DFT results

According to PBE, a 2D sheet of As₂Se₃ (+1.6% uniaxial strain along a shortest lattice vector) has a computed minimum direct band gap of 1.892 eV.
According to HSE06@PBE, InAl2P3 [R3] (on the lattice of InGa2P3) has a computed minimum direct band gap of 2.538 eV.
At the HSE06 level, NaCsClI [P4/mmm] shows a computed minimum direct band gap of 4.468 eV.
According to GW (G0W0 from PBE), SnSi3C4 [P3m1] has a computed minimum direct band gap of 3.375 eV.
At the PBE level, BiSbO₄ [I4₁/a, No. 88] shows a computed minimum direct band gap of 2.260 eV.
At the PBEsol level, BaSrZr2O6 [Pmm2] shows a computed minimum direct band gap of 3.478 eV.
At the PBE+D3(BJ) level, WSSe [P3m1] (-1.5% uniaxial strain along [11-20]) shows a computed minimum direct band gap of 1.093 eV. Experimentally, WSSe (alloy, P63/mmc) has an optical gap of 1.77 eV (1 layer, micro-photoluminescence peak).
According to HSE06@PBE, Cs2ZnS2 [Ibam] (+1.5% biaxial strain in the (001) plane) has a computed minimum direct band gap of 4.135 eV.